crystal, space group, system, functional, result, expt.
SrIn2, P63/mmc, -, PBEsol, unit-cell parameter a 4.999 Å; cell parameter along the c axis 7.938 Å; mass per unit volume 6.133 g cm⁻³; mean nearest-neighbour (NN) spacing 3.087 Å, -
B1 titanium(IV) carbide, -, -, PBEsol, unit-cell parameter a 4.293 Å; mass per unit volume 5.028 g cm⁻³; mean nearest-neighbour (NN) spacing 2.146 Å; d_min(C–first shell) 2.146 Å; distance from carbon to the furthest atom in its first coordination sphere 2.146 Å, "a = 4.328 Å (rock-salt (B1), diffraction database reference), density 4.93 g/cm³ (cubic, 293 K)"
YRbS₂, "R3̄m, #166", "biaxial ε_∥ = +1.6%, (0001) plane", PBEsol, unit-cell parameter a 4.083 Å; cell parameter along the c axis 22.43 Å; mass per unit volume 3.669 g cm⁻³; mean nearest-neighbour (NN) spacing 2.894 Å; d_min(S–first shell) 2.761 Å; distance from sulfur to the furthest atom in its first coordination sphere 2.761 Å, unstrained YRbS2 (R-3m): a = 4.044 Å (X-ray diffraction)
zincblende cadmium(II) telluride, -, pressurized to 1 GPa, PBEsol, unit-cell parameter a 6.444 Å; mass per unit volume 5.957 g cm⁻³; mean nearest-neighbour (NN) spacing 2.790 Å; d_min(Te–first shell) 2.790 Å; distance from tellurium to the furthest atom in its first coordination sphere 2.790 Å; volumetric change -2.233 %, "CdTe (F-43m) at ambient pressure: a = 6.47 Å; CdTe (cubic, F-43m) at ambient pressure: density 5.85 g/cm³"
α-calcium metal, -, pressurized to 3 GPa, PBEsol, unit-cell parameter a 5.210 Å; mass per unit volume 1.882 g cm⁻³; mean nearest-neighbour (NN) spacing 3.684 Å; d_min(Ca–first shell) 3.684 Å; distance from calcium to the furthest atom in its first coordination sphere 3.684 Å; volumetric change -12.91 %, "Ca (fc cubic, Fm-3m) at ambient pressure: density 1.55 g/cm³ (293 K); Ca (fcc, Fm-3m) at ambient pressure: a = 5.582 Å"
tetragonal lead titanium oxide, "P4mm, #99", "biaxial ε_∥ = +1.6%, (001) plane", PBEsol, unit-cell parameter a 3.923 Å; mass per unit volume 8.003 g cm⁻³; mean nearest-neighbour (NN) spacing 2.008 Å; d_min(Pb–first shell) 2.517 Å, "unstrained PbTiO3 (tetragonal perovskite, P4mm): a = 3.9, c = 4.142 Å (298 K, X-ray powder diffraction); unstrained PbTiO3 (tetragonal, P4mm): density 7.95 g/cm³ (single crystal, 293 K)"
zirconium silicon sulfide, "P4/nmm, #129", -, PBEsol, unit-cell parameter a 3.519 Å; cell parameter along the c axis 8.038 Å; mass per unit volume 5.052 g cm⁻³; mean nearest-neighbour (NN) spacing 2.588 Å, "a = 3.55, c = 8.07 Å (diffraction), density 4.96 g/cm³ (tetragonal, calculated from X-ray cell)"
α′-InAg₃, -, -, PBEsol, unit-cell parameter a 4.138 Å; mass per unit volume 10.27 g cm⁻³; mean nearest-neighbour (NN) spacing 2.926 Å, a = 4.144 Å (diffraction)